{"compound": "ordered Mg0.5Cd0.25Zn0.25O", "space_group": "R3m", "system": "external pressure of 4.5 GPa", "method": "PET-OMat-S (machine-learned potential)", "volume [Å3/atom]": 10}
{"compound": "defect chalcopyrite zinc selenogallate", "system": "+3% (001) biaxial strain", "method": "GLLB-SC", "electron effective mass m* [mₑ]": 0.16}
{"compound": "ordered Mo0.5W0.5S2", "space_group": "P-6m2", "system": "+1% (0001) biaxial strain", "observed": "unstrained Mo0.5W0.5S2 (alloy, P63/mmc): smallest direct gap = 1.85 eV (photoluminescence)", "method": "HSE", "theoretical lowest direct bandgap [eV]": 1.869}
{"compound": "ordered W0.5Mo0.5O3", "system": "two-dimensional crystal", "method": "GGA-PBEsol", "lattice constant a [angstrom]": 3.734, "unit cell dimension b [angstrom]": 3.759, "mean nearest-neighbour distance [angstrom]": 1.801, "thickness d from the bottommost to the topmost atom [angstrom]": 6.349, "shortest center-to-vertex distance in the W coordination polyhedron [angstrom]": 1.698, "largest W–ligand distance in the first coordination shell [angstrom]": 1.938}